1. W4CoCu [R-3m]: PET-OMat-S (machine-learned potential) lowest zone-center optical phonon frequency (negative if imaginary) -83.55 cm^-1
2. α-Ti [#194]: AM05 atomic volume 16.9 Å³ per atom [experiment: volume 17.64 Å³/atom (diffraction)]
3. Mo3Ti [#223]: EAM (force field) compression modulus 227 GPa
4. HfO6Pb2Ru [#87], biaxially strained by +2.4% in the (110) plane: CHGNet 0.3.0 (machine-learned potential) atomic volume 13.7 Å³ per atom
5. MoPtSe3Te [#156]: PBE+D3(BJ) atomic volume 21.2 Å³ per atom
6. selenospinel CuRh2Se4: DFT (PBEsol) unit-cell parameter a 10.23 Å, theoretical density 7.269 g/cm3, avg. NN distance rNN 2.403 Å, shortest Rh nearest-neighbour distance 2.466 Å, largest Rh–ligand distance in the first coordination shell 2.466 Å [experiment: a = 10.264 Å (cubic spinel, 300 K, powder XRD)]
7. ordered Ge0.5Si0.5O2 [#8], biaxially strained by -3% in the (100) plane: DFT (PBEsol) average electron effective mass 0.66 m0
8. rhombohedral BaO3Ti, shear strain of +4.5% between the [0001] and [11-20] directions: DFT (r2SCAN) E_strained − E_unstrained 3.311 meV per atom, shear component of the stress tensor 2.024 GPa
9. BiCu4LiO4 [#5], biaxially strained by -0.5% in the (001) plane: MACE-MPA-0 (machine-learned potential) E_strained − E_unstrained 0.121 meV per atom, half-trace of the in-plane stress tensor (compression negative) -0.280 GPa
10. Hf2Ta3C5 [R-3m]: optB88-vdW enthalpy of formation -0.87 eV atom⁻¹
11. Be12Pt [#139], ε_[001] = +2.25%, uniaxial: DFT (PBE) mean transverse strain ε_trans -0.212 %
12. SSeTa [#186]: PBE+D3(BJ) calculated energy gap 0.00 eV [experiment: SSeTa (phase not stated): band gap 0 eV (a metal, no gap)]
13. AsTa [#109], biaxially strained by +1.6% in the (001) plane: PET-OMat-S (machine-learned potential) E_strained − E_unstrained 8.959 meV per atom, half-trace of the in-plane stress tensor (compression negative) 4.966 GPa
14. Pb3S5Sn2 [#12]: PET-MAD-S 1.6 (machine-learned potential) atomic volume 26.0 Å³ per atom
15. CoGe [#62]: MACE-MPA-0 (machine-learned potential) atomic volume 13.2 Å³ per atom
16. ordered Si2.5Ge0.5C2 [#82]: DFT (PBE) (remark: without LO-TO splitting) highest phonon wavenumber at q = 0 (without LO–TO splitting) 751 cm^-1
17. Al2NP [#160]: DFT (LDA) atomic volume 14.6 Å³ per atom
18. AgAl [#187], biaxially strained by -0.8% in the (0001) plane: WC density of states within about 0.2 eV of the Fermi energy 0.225 states/eV per atom, Fermi-surface average of vF 9.930 10⁵ m/s
19. Mo3N4Ti [#12]: DFT (r2SCAN) atomic volume 9.9 Å³ per atom
20. Hg2OI [C2/c], +1.6% uniaxial strain along [100], other dimensions held: PBE+D3(BJ) E_strained − E_unstrained 2.059 meV per atom, σ_uniaxial (tensile > 0) 1.628 GPa
21. CuTh2 [#140], in the unit cell of Th2Au: DFT (r2SCAN) density of states within about 0.2 eV of the Fermi energy 1.230 states/eV per atom
22. AgCLiSe3 [#9], at p = 6 GPa: DFT (PBEsol) unit-cell parameter a 10.50 Å, b-axis lattice constant 6.134 Å, c-axis length 7.338 Å, theoretical density 5.595 g/cm3, avg. NN distance rNN 2.068 Å
23. LaHg2 [P6/mmm], -3% biaxial strain in the (0001) plane: DFT (LDA) lowest zone-center optical phonon frequency (negative if imaginary) 47.77 cm^-1
24. MnNi3O4 [#10], biaxially strained by -1% in the (001) plane: rigid-ion Morse (force field) E_strained − E_unstrained 2.145 meV per atom, half-trace of the in-plane stress tensor (compression negative) -3.683 GPa